First-principles data

TiNbCSi (#160)
functional: DFT-PBE
density of states N(E) averaged over approximately E_F ± 0.2 eV: 0.589 states/eV per atom
mean carrier speed at the Fermi energy: 4.221 10⁵ m/s

In4TeSe2S (Cm)
functional: PET-OMat-S (machine-learned potential)
remark: without LO-TO splitting
highest phonon wavenumber at q = 0 (without LO–TO splitting): 284 cm-1

cubic BaTiO3
functional: PET-OMat-S (machine-learned potential)
longitudinal wave velocity of the polycrystalline aggregate: 7.114 km s⁻¹
S-wave velocity of the polycrystalline material: 4.198 km s⁻¹
elastic-constant Debye temperature T_D: 587.1 K
expt.: BaTiO3 (P4mm): longitudinal speed of sound = 5.5 km/s (sample density 5.6 g/cm3), transverse speed of sound = 3160 m/s (298 K, poled ceramic, constant D (piezoelectrically stiffened))

NbVO4 (#187)
functional: PBE+D3(BJ)
density of states N(E) averaged over approximately E_F ± 0.2 eV: 0.483 states/eV per atom
maximum local spin moment: 0.611 Bohr magnetons

Ba2CuO2Br (R-3m)
functional: PBE+U
volume per atom: 26.3 Å^3/atom
expt.: volume = 25.94 Å³/atom (diffraction)

CdO, nanosheet, on the lattice of SnO
functional: DFT-PBEsol
lowest zone-center optical phonon frequency (negative if imaginary): 70.59 cm-1

KH2PO3S (#8), +2% biaxial strain in the (100) plane
functional: DFT-PBE
calculated energy gap: 4.68 eV

Ti2AlCu (P4mm)
functional: PET-OMat-S (machine-learned potential)
isotropic shear modulus μ (Hill approximation): 55.01 GPa
Young's modulus (Voigt–Reuss–Hill average): 142.4 GPa
C11: 175.1 GPa
C12: 62.35 GPa
C13: 103.3 GPa
C33: 151.0 GPa

ordered Sn0.75Si0.25O2 (#65)
functional: DFT-PBEsol
volumetric mass density: 6.456 g/cm^3
average distance from each atom to its closest neighbor: 1.912 angstrom
lattice parameter along the a axis: 6.526 angstrom
b-axis length: 6.542 angstrom
unit cell dimension c: 6.171 angstrom

Pd3Cd3Bi2 (Pm)
functional: PET-OMAD-S (machine-learned potential)
isotropic shear modulus μ (Hill approximation): 19.43 GPa
Young's modulus (Voigt–Reuss–Hill average): 54.10 GPa

GeSiCSn (#25), at 5 GPa
functional: rSCAN
calculated energy gap: 0.00 eV

InB2N2P (#156)
functional: DFT-PBEsol
volume per atom: 11.0 Å^3/atom

GeY2Sb2Te7 (#156)
functional: rVV10
calculated lowest direct bandgap: 0.578 eV

Cd3F2Br2Cl2 (#69), +2% uniaxial strain along [010]
functional: DFT-r2SCAN
E(ε) − E(0): 1.374 meV/atom
σ (uniaxial, tension positive): 0.749 GPa

rhombohedral KO3I
functional: DFT-PBE
hole effective mass (harmonic mean over directions): 0.664 m0

BN, nanosheet, +3% biaxial strain in its plane
functional: DFT-PBE
E(ε) − E(0): 48.68 meV/atom
average in-plane stress (tensile positive): 9.229 N/m

Sr2MoWO8 (#82)
functional: DFT-PBE
volume per atom: 15.1 Å^3/atom

Mn2Fe3Co3 (#25), +2.4% uniaxial strain along [100]
functional: DFT-PBEsol
remark: doubtful
volume per atom: 10.1 Å^3/atom

AlP2 (P6/mmm)
functional: DFT-PBE
remark: doubtful
density of states N(E) averaged over approximately E_F ± 0.2 eV: 0.422 states/eV per atom

A15 V3Pb (#223)
functional: rVV10
calculated energy gap: 0.00 eV
expt.: band gap = 0 eV (A15, a metal, no gap)

Nd2NiO4 (#139)
functional: DFT-HSE06
total magnetic moment per atom: 0.86 μB per atom

PdNiAg2 (#47), no spin
functional: DFT-PBE
volume per atom: 15.4 Å^3/atom

VMo3STe7 (#156)
functional: rev-vdW-DF2
density of states N(E) averaged over approximately E_F ± 0.4 eV: 0.309 states/eV per atom
spin polarization near the Fermi level: -14.25 %
maximum local spin moment: 0.814 Bohr magnetons

AgI (F-43m), +1.5% biaxial strain in the (001) plane
functional: DFT-PBE
volumetric mass density: 5.324 g/cm^3
average distance from each atom to its closest neighbor: 2.877 angstrom
shortest bond length from I to its first coordination sphere: 2.877 angstrom
d_max from I to its first coordination shell: 2.877 angstrom
lattice strain Δd/d_0 of the (001) planes: -2.353 %
expt.: unstrained AgI (miersite (α), F-43m): density = 5.683 g/cm³ (303 K)